In experiments on GeSe (Pnma), the electron affinity is 4.27 eV (ionisation energy less the band gap).
Q: What does DFT (LDA) give for a two-dimensional structure of alpha-GeSe [Pnma] (1 layer)?
A: The E_vac − E_CBM is 3.69 eV.

Q: What does MACE-MPA-0 (machine-learned potential) give for MnBiSe2I [C2/m]?
A: The E_form is -0.49 eV/atom.

Measurements on NiSb (P63/mmc) find a = 3.942, c = 5.155 Å (NiAs type (B8), 50 at.% Sb) and a density of 8.23 g/cm³ (breithauptite, specific gravity).
Task: estimate the DFT-PBEsol result for breithauptite (NiSb).
Answer: a-axis lattice constant 3.918 Å, c-axis length 5.076 Å, ρ 8.882 g/cc, mean nearest-neighbour (NN) spacing 2.566 Å and min. internuclear distance 2.538 Å

Q: What does DFT-PBE give for a thin film exposing the (10-11) face of Ni3 S2 (about 12 Å thick)?
A: The a-axis lattice constant is 5.725 Å, the lattice parameter b is 5.791 Å, the mean nearest-neighbour (NN) spacing is 2.231 Å and the separation of the outermost nuclei along the surface normal is 10.23 Å.

Task: estimate the DFT-PBE result for the (110) surface of ZrTiSi4 [F222] (6.4 Å film).
Answer: mean nearest-neighbour (NN) spacing 2.505 Å, film thickness t from the outermost nuclear positions 5.735 Å and min. internuclear distance 2.430 Å

Q: What does hybrid DFT (HSE06) give for a two-dimensional structure of O1 Sn1 (remark: doubtful: the cells may differ in a second way, such as a distortion that only some of them made, so their differences needn't come from the stated change)?
A: The ionization potential is 5.94 eV.

Q: What does revPBE give for Cd1 S2 Se2 Zn3 [P3m1]?
A: The calculated electronic band gap is 0.81 eV.

Q: What does DFT (r2SCAN) give for Cd2 Pb1 Se1 Te2 [Cm]?
A: The a-axis lattice constant is 16.51 Å, the lattice parameter b is 4.559 Å and the c-axis length is 11.20 Å.

Q: What does PET-OMat-S (machine-learned potential) give for C10 Nb1 Ta8 W1 [P2/m]?
A: The isotropic aggregate VS is 3.553 km s⁻¹ and the elastic-constant Debye temperature TD is 526.9 K.

Task: estimate the DFT-PBE result for Cd2 O4 Sn1 (010) [Pbam] (5.0 Å film).
Answer: calculated minimum direct band gap 0.881 eV

Q: What does DFT (r2SCAN) give for Fe substituting for Mn in rutile MnF2 [P42/mnm] (1 in 8)?
A: The a-axis lattice constant is 4.844 Å, the c-axis length is 3.296 Å, the average nearest-neighbor distance at the 6-coordinate dopant site is 2.083 Å and the volume change per atom is -1.022 %.

Task: estimate the DFT-PBEsol result for La1 Y1 (11-20) [R3m] (7.4 Å film).
Answer: workfunction 2.01 eV

Q: What does DFT-PBE give for a substitutional Sb impurity at the Se site (Sb_Se) (site 1 of 2) in K1 Li2 Na1 Se2 [P4mm] (1 in 8)?
A: The a-axis lattice constant is 4.391 Å, the c-axis length is 7.455 Å, the average nearest-neighbor distance at the 4-coordinate dopant site is 2.854 Å and the volume change per atom is 4.174 %.

Task: estimate the PET-OMat-S (machine-learned potential) result for C2 N1 Nb1 Ta1 V1 [Pm].
Answer: E_form -0.38 eV/atom

Q: What does MEAM (force field) give for Co1 Ti1 (110) [Pm-3m] (8.3 Å film)?
A: The surface formation energy is 2.69 J/m².

Task: estimate the DFT-PBEsol result for a substitutional Si impurity at the As site (Si_As) (site 1 of 2) in As3 Bi1 Ga4 [Pmm2] (16.7% Si).
Answer: N(E) within ~0.4 eV of EF 0.154 states/eV per atom

Q: What does MACE-MPA-0+D3(BJ) (machine-learned potential) give for Ge1 O4 Sn1 (110) [I4_1md] (7.0 Å film)?
A: The surface formation energy is 1.25 J/m².

Q: What does DFT (r2SCAN) give for a neutral Al vacancy (V_Al) (site 1 of 2) in Al6 La1 Y1 [P-6m2] (48-atom cell, from the pure elements)?
A: The defect formation energy is 1.66 eV.

Task: estimate the PBE0@PBE result for a (001) film of ZnP2 (about 14 Å thick, with Sb for the outermost P).
Answer: ionization potential 5.20 eV

Task: estimate the DFT-PBEsol result for Fe1 P1 Ta1 (001) [Pnma] (3.4 Å film) (remark: doubtful).
Answer: mean nearest-neighbour (NN) spacing 2.293 Å, film thickness t from the outermost nuclear positions 2.040 Å and min. internuclear distance 2.163 Å

Q: What does PET-OMat-S (machine-learned potential) give for a substitutional Ag impurity at the Ir site (Ag_Ir) in C15 SrIr2 (1 in 16)?
A: The ΔE_sub is -0.02 eV.

Q: What does DFT-PBEsol give for Cd2 S1 Se1 (11-20) [P3m1] (4.2 Å film)?
A: The surface formation energy is 0.30 J/m².

Q: What does DFT-PBEsol give for TaSiC2 [P3m1]?
A: The bulk modulus K is 215 GPa.

Q: What does DFT-PBEsol give for Hf1 N2 Zr1 (11-20) [P-6m2] (9.4 Å film)?
A: The surface formation energy is 2.84 J/m².